Calculated properties

r²SCAN+D3(BJ)-ATM predicts that LaGaOSe₂ in Pca2₁ (remark: doubtful: it includes the strain energy of another functional's geometry) has a heat of formation of -2.08 eV/atom.
r²SCAN+D3(BJ) predicts that 1T-titanium(IV) selenide has a V/N of 21.8 Å³/atom. Experiment gives it a volume of 21.60 Å³/atom (diffraction).
PBEsol predicts that PdAuAgIn in P42/mmc has a heat of formation of -0.28 eV/atom.
rev-vdW-DF2 gives AgHg2InSe4 in I-42m (-1% biaxial strain in the (001) plane) a wavenumber of the lowest-lying optical phonon at the Brillouin zone centre (negative if imaginary) of 11.01 1/cm.
BLYP predicts that cubic boron monophosphide (-1.2% uniaxial strain along [001]) has a calculated lowest direct band-gap energy E_dir of 3.360 eV. Measurements on BP (F-43m) find a smallest direct gap of 4.25 eV (film, photo- and electroreflectance).
PBEsol predicts that antiperovskite Sr₃SnO has a Hill-averaged shear modulus G_H of 38.86 GPa, an isotropic Young's modulus in the Voigt–Reuss–Hill (VRH) scheme of 92.09 GPa, a single-crystal elastic constant C11 of 96.45 GPa, a single-crystal elastic constant C12 of 24.82 GPa, a single-crystal elastic constant C44 of 41.04 GPa and a highest zone-center phonon frequency of the computed cell of 250.5 1/cm.
PET-MAD-S 1.6 (machine-learned potential) gives AlCuZn₂ in P6₃/mmc a Hill-averaged shear modulus G_H of 21.41 GPa, an isotropic Young's modulus in the Voigt–Reuss–Hill (VRH) scheme of 59.68 GPa, a single-crystal elastic constant C11 of 142.7 GPa, a single-crystal elastic constant C12 of 102.4 GPa, a single-crystal elastic constant C13 of 49.90 GPa and a single-crystal elastic constant C33 of 158.6 GPa.
DD-r²SCANH predicts that CsRb₂Cl₃ in P-3m1 has a calculated bandgap of 8.37 eV.
HSE06 predicts that In₃BP₄ in P-4m2 has a calculated bandgap of 1.01 eV.
HSEsol gives CaLi2InS4 in I-42m (on the lattice of CaAg2InS4) an electronic density of states near the Fermi level (within about 0.2 eV) of 0.706 states/eV per atom.
PBEsol predicts that MnGa₄ in Im-3m (+2% biaxial strain in the (111) plane, other dimensions held) has a total magnetic moment per atom of 0.00 μ_B/atom.
LDA predicts that Ag₃AuSn₂ in P-3m1 has a heat of formation of 0.05 eV/atom.
HSE06 gives HfV₂N₃ in P-6m2 a heat of formation of -1.19 eV/atom.
LDA predicts that ScInN₂ in R-3m (at 2 GPa) has a V/N of 11.5 Å³/atom.
SG4 gives Rb₂KTeH in P4/mmm a single-crystal elastic constant C13 of 6.88 GPa, a single-crystal elastic constant C33 of 30.76 GPa, a single-crystal elastic constant C44 of 10.97 GPa, a Poisson's ratio (Voigt–Reuss–Hill average) of 0.201, a longitudinal wave velocity of the polycrystalline aggregate of 2.922 km s⁻¹ and a polycrystalline shear wave velocity of 1.787 km s⁻¹.
r2SCAN predicts that SnPbGe₂ in Pmc2₁ (-1.6% biaxial strain in the (001) plane) has a unit cell dimension a of 4.322 Å, a lattice parameter b of 7.497 Å, a c-axis lattice parameter of 7.281 Å, a mass per unit volume of 6.633 g/cm3, a ⟨d_NN⟩ of 2.649 Å and a minimum first-shell coordination distance d_min of Sn of 2.628 Å.
r²SCAN+SOC predicts that In₃Ga₂PAs₄ in Imm2 has a heat of formation of -0.40 eV/atom.
r²SCAN+D3(BJ)-ATM+SOC predicts that VSn₂S₃Se₃ in R3 (+2.4% biaxial strain in the (0001) plane) has a V/N of 23.9 Å³/atom.
HSE06 predicts that ScInZr2C4 in Cmmm has a wavenumber of the lowest-lying optical phonon at the Brillouin zone centre (negative if imaginary) of 122.2 1/cm.
PBEsol gives SrFe₂O₆ in P-31m (remark: not the ground state) a single-crystal elastic constant C44 of 43.33 GPa, a maximum local spin moment of 2.179 Bohr magnetons, a Poisson's ratio (Voigt–Reuss–Hill average) of 0.316, a longitudinal wave velocity of the polycrystalline aggregate of 6.296 km s⁻¹, a polycrystalline shear wave velocity of 3.266 km s⁻¹ and a Debye characteristic temperature from elastic data of 472.9 K.
PBEsol+SOC predicts that Co4Ni2Al3In3 in I4/mmm has an electronic density of states near the Fermi level (within about 0.4 eV) of 0.614 states/eV per atom, a maximum local spin moment of 0.483 Bohr magnetons and a largest orbital moment magnitude on any atom of 0.024 Bohr magnetons.
r²SCAN+rVV10 gives aluminium thiophosphate in I-4 a V/N of 22.0 Å³/atom. As measured, AlPS4 (P222) has a volume of 23.99 Å³/atom (diffraction).
M06-2X gives Ca₂PN₃ in Cmc2₁ a calculated lowest direct band-gap energy E_dir of 6.081 eV.
HSE06 predicts that LaIn₂O₄I in P4/mmm (remark: without LO-TO splitting) has a top zone-centre optical mode of 527 1/cm.